## r-BN (R3m)
LDA results
cell volume per atom: 8.5 Å³ per atom
experiment: BN (F-43m): volume 5.91 Å³/atom (diffraction)

## Zr3TiO (Pm-3m)
SCAN+rVV10 results
cell volume per atom: 17.8 Å³ per atom

## rhombohedral Cs2K2ZnSb2 (R-3m, no. 166)
LDA results
cell volume per atom: 42.6 Å³ per atom

## trigonal Cu2AuSn2 (P3m1, no. 156)
r2SCAN results
cell volume per atom: 18.6 Å³ per atom

## monoclinic In2Ga2As3P (C2, no. 5)
HSE06 results
cell volume per atom: 24.8 Å³ per atom

## PbGe2Si2 (Imm2)
PET-OMAD-S (machine-learned potential) results
cell volume per atom: 24.6 Å³ per atom

## rhombohedral TiTa3Nb2N6 (R32, no. 155)
PBEsol results
cell volume per atom: 10.3 Å³ per atom

## cubic Ti2RuRh (Fm-3m, no. 225)
LDA results
cell volume per atom: 13.9 Å³ per atom

## trigonal RbK3Na2As2 (P3m1, no. 156)
N12-SX results
cell volume per atom: 32.5 Å³ per atom

## trigonal LuAu2AgGa2 (P-3m1, no. 164)
r2SCAN results
cell volume per atom: 18.4 Å³ per atom

## orthorhombic FeS2, at 4 GPa
r2SCAN results
cell volume per atom: 13.2 Å³ per atom
experiment: FeS2 (Pnnm) at ambient pressure: volume 13.61 Å³/atom (diffraction)

## tetragonal Al4AsS3 (I4/mmm, no. 139)
LDA results
cell volume per atom: 16.7 Å³ per atom

## CdHg3Zn2Se6 (P1)
PBEsol results
remark: doubtful: two programs disagree under PBEsol
cell volume per atom: 26.4 Å³ per atom

## Ga2B2AsP3 (Pm)
r2SCAN results
cell volume per atom: 16.2 Å³ per atom

## cubic Ga4BiSb3 (P-43m, no. 215)
PBEsol results
cell volume per atom: 29.3 Å³ per atom

## chalcopyrite CdSnAs2
optB88-vdW results
cell volume per atom: 29.4 Å³ per atom

## cubic Nb3W5 (Im-3m, no. 229)
r2SCAN results
cell volume per atom: 16.6 Å³ per atom

## triclinic BaSrPb2Br8 (P-1, no. 2)
r²SCAN+rVV10+SOC results
cell volume per atom: 36.9 Å³ per atom

## CrMo4 (R-3m)
LDA results
cell volume per atom: 14.4 Å³ per atom

## trigonal BeZnTe2 (P3m1, no. 156), -2.25% biaxial strain in the (0001) plane
PET-OMat-S (machine-learned potential) results
cell volume per atom: 25.2 Å³ per atom

## tetragonal YFe2GeSi (I4mm, no. 107), -0.75% biaxial strain in the (001) plane
PBEsol results
cell volume per atom: 14.9 Å³ per atom

## monoclinic HfTa2Pt2S10 (C2/m, no. 12), -0.75% biaxial strain in the (100) plane
rVV10 results
cell volume per atom: 20.5 Å³ per atom

## 2H delafossite CuAlO2, at 8 GPa
PET-MAD-S 1.6 (machine-learned potential) results
cell volume per atom: 9.5 Å³ per atom
experiment: CuAlO2 (P63/mmc) at ambient pressure: volume 9.99 Å³/atom (diffraction)

## tetragonal Sr2MgLi (P4mm, no. 99)
rVV10 results
cell volume per atom: 35.7 Å³ per atom